Simulation summary

rhombohedral FrRb<sub>2</sub>Au<sub>3</sub>Bi<sub>2</sub> [R-3m], P replacing Bi (P<sub>Bi</sub>), 1 in 8 | PET-MAD-S 1.6 (machine-learned potential) | substitution energy -0.46 eV
2H-YCuO<sub>2</sub> [P6<sub>3</sub>/mmc], W replacing Cu (W<sub>Cu</sub>), 1 in 8 | PBEsol | substitution energy 3.63 eV
trigonal In<sub>2</sub>AlPAs<sub>2</sub> [P3m1], Zn replacing Al (Zn<sub>Al</sub>) (next to 1 As and 3 P), 1 in 8 | r2SCAN | lattice constant a 4.152 Å | lattice constant c 20.55 Å | mean distance from the doped site to its 4 nearest neighbours 2.478 Å | change in volume per atom -0.241 %
tetragonal AlZrTaO<sub>6</sub> [P4<sub>2</sub>nm], (100) surface, 4.7 Å film | LDA | ionization energy 7.79 eV
tetragonal ordered ZnSe<sub>0.5</sub>Te<sub>0.5</sub> [I-42d], (110) surface, 14.5 Å film | N12-SX (remark: doubtful: it includes the strain energy of another functional's geometry) | surface energy 0.29 J/m2
orthorhombic Mg<sub>2</sub>TiGeN<sub>4</sub> [Pmn2<sub>1</sub>] | HSE06 | mean electron effective mass 1.20 m_e
monoclinic Zn<sub>8</sub>S<sub>3</sub>Se<sub>4</sub>Te [Pm], neutral Zn vacancy (V<sub>Zn</sub>) (site 8 of 8), 32-atom cell | r2SCAN | mean outward shift of the defect site's first shell of neighbours -0.107 Å | largest shift of a host atom 0.142 Å
ZrWGe [Pnma], (001) surface, 12.4 Å film | r2SCAN | mean distance to the nearest neighbour 2.652 Å | distance between the film's outermost nuclei 10.86 Å | shortest distance between two atoms 2.571 Å
orthorhombic Ca<sub>3</sub>MgO<sub>4</sub> [Cmmm] | r2SCAN | computed widest gap near the Fermi level 4.475 eV | computed gap between filled and empty levels 4.475 eV
tetragonal Ta<sub>2</sub>TiO<sub>6</sub> [P4<sub>2</sub>/mnm] | r2SCAN+rVV10 | net magnetic moment 0.22 μB/atom
Pd<sub>8</sub>SbTe<sub>2</sub>, slab model of the (100) surface, about 7 Å thick (on the ordered crystal's own axes), with S for the outermost Te | PBEsol | density of states within about 0.2 eV of the Fermi level 0.522 states/eV per atom
monoclinic Cs<sub>2</sub>PbZn<sub>2</sub>S<sub>4</sub> [C2/m], Sb replacing S (Sb<sub>S</sub>) (3-fold site), 1 in 12 | PBEsol | net spin moment of the cell 0.995 μB | largest spin moment on one atom 0.125 μB
orthorhombic NiCu<sub>3</sub>O<sub>6</sub> [Cmmm] | PBEsol | density of states within about 0.4 eV of the Fermi level 0.715 states/eV per atom | spin polarisation near the Fermi level -5.77 % | largest spin moment on one atom 0.540 μB
SrPtTeO6 [P312], (11-20) surface, 5.2 Å film | HSE06 | electron affinity 5.58 eV
tetragonal TaPt<sub>8</sub> [I4/mmm], (001) surface, 5.9 Å film | SG4 (remark: doubtful: it includes the strain energy of another functional's geometry) | surface energy 2.61 J/m2
tetragonal HfZrBi [I4mm], (100) surface, 11.2 Å film | r2SCAN+SOC | density of states within about 0.2 eV of the Fermi level 0.900 states/eV per atom
cubic DyTl<sub>3</sub> [Pm-3m] | PBEsol | lattice constant a 4.692 Å; vs expt.: a = 4.672 Å (AuCu3 type, X-ray diffraction)
monoclinic sodium nickelate (NaNiO<sub>2</sub>) [P2<sub>1</sub>/c], (110) surface, 11.7 Å film | HSEsol | computed band gap 1.67 eV
1T-niobium ditelluride | OFR2 | density of states within about 0.4 eV of the Fermi level 0.589 states/eV per atom
tetragonal MgY<sub>8</sub>S<sub>4</sub> [I4/m], (101) surface, 7.3 Å film | r2SCAN | work function 3.08 eV
rhombohedral Sb [R-3m], Mg substituting for Sb, 1 in 32 | PBEsol | density of states within about 0.4 eV of the Fermi level 0.302 states/eV per atom
Z phase (NbCrN), (110) surface, 10.6 Å film | r2SCAN | mean distance to the nearest neighbour 2.046 Å | distance between the film's outermost nuclei 8.916 Å | shortest distance between two atoms 1.983 Å
trigonal Sc<sub>3</sub>Zn<sub>2</sub>Ga [P-3m1], neutral Zn vacancy (V<sub>Zn</sub>), 36-atom cell, from the pure elements | PET-OMAD-S (machine-learned potential) | formation energy 1.44 eV
niobium gallium carbide MAX phase [P6<sub>3</sub>/mmc], Li replacing Ga (Li<sub>Ga</sub>), 1 in 8 | PBEsol | density of states within about 0.4 eV of the Fermi level 0.410 states/eV per atom
tetragonal CaRh<sub>2</sub>Ge<sub>2</sub> [P4/nmm] | r2SCAN+SOC | density of states within about 0.2 eV of the Fermi level 0.420 states/eV per atom
monoclinic HfTiS<sub>2</sub>Se<sub>2</sub> [C2/m], 2D slab, 2 layers | LDA | density of states within about 0.2 eV of the Fermi level 0.135 states/eV per atom
monoclinic CoAgCu [C2/m], (110) surface, 10.1 Å film | HSEsol (remark: doubtful: the cells may be in different spin or electronic states, so their differences needn't come from the stated change) | largest spin moment on one atom 2.097 μB
tetragonal Ru<sub>2</sub>CuAl<sub>3</sub> [P4/nmm], (100) surface, 6.3 Å film | LDA (remark: doubtful: it includes the strain energy of another functional's geometry) | surface energy 2.29 J/m2
Pb7SSe4Te2 [Fmm2], In substituting for Pb (site 3 of 7), 1 in 14 | r2SCAN (remark: doubtful: the k-mesh, or the interpolation on it, may be too coarse) | lattice constant a 6.173 Å | lattice constant b 6.277 Å
In2Bi2Te5 [P-3m1], Pb substituting for In, 1 in 8 | rVV10 (remark: doubtful) | density of states within about 0.4 eV of the Fermi level 0.394 states/eV per atom
rhombohedral Mo<sub>3</sub>Se<sub>4</sub> [R-3], Te replacing Se (Te<sub>Se</sub>) (3-fold site), 1 in 16 | LDA (remark: doubtful: it includes the strain energy of another functional's geometry) | substitution energy 0.53 eV
double perovskite Sr<sub>2</sub>CeIrO<sub>6</sub>, (010) surface, 5.8 Å film | PBEsol (remark: doubtful: the gap is so narrow that the bands may be crossed or inverted) | computed band gap 0.05 eV; vs expt.: bulk Sr2CeIrO6 (P21/c): band gap = 0.3 eV (activation fit to high-temperature resistivity)